Task: estimate the DFT (PBE) result for tetragonal MgCu2O4 [I41/a] (at 6 GPa).
Answer: relative volume change -4.141 %

Q: What does DFT (LDA) give for tetragonal PbSrSn2O6 [P4/mmm] (remark: without LO-TO splitting)?
A: The top zone-centre optical mode is 765 cm⁻¹.

Task: estimate the PBE0@PBE result for monoclinic HfSi2N4 [P21/m] (on the lattice of GeSi2N4).
Answer: calculated direct band gap 4.424 eV

Q: What does DFT (PBEsol) give for tetragonal ordered Sn0.75Ge0.25O2 [I-42m] (+2.4% biaxial strain in the (001) plane)?
A: The strain energy per atom is 15.40 meV per atom and the direction-averaged in-plane stress σip (positive for tension) is 9.194 GPa.

In the lab, ZnTe (P63mc) shows a volume of 27.59 Å³/atom (diffraction).
Q: What does DFT (LDA) give for wurtzite ZnTe [P63mc]?
A: The mean atomic volume is 27.3 A^3/atom.

Q: What does DFT (PBEsol) give for orthorhombic FeIr2Sn3 [Cmmm]?
A: The net spin moment is 0.29 μB per atom.

Q: What does DFT (LDA) give for a 2D form of GeBi2Te4 (+1.5% biaxial strain in its plane)?
A: The strain energy per atom is 3.534 meV per atom and the mean normal membrane stress (tension positive) is 1.640 N/m.

Q: What does DFT (PBEsol) give for rhombohedral TiBiFe2O6 [R3] (+3% biaxial strain in the (0001) plane, other dimensions held) (remark: doubtful: the average over energy may be far from the value at the Fermi level itself, and can even change the other way)?
A: The average DOS within approximately ±0.2 eV of the Fermi level is 0.790 states/eV per atom.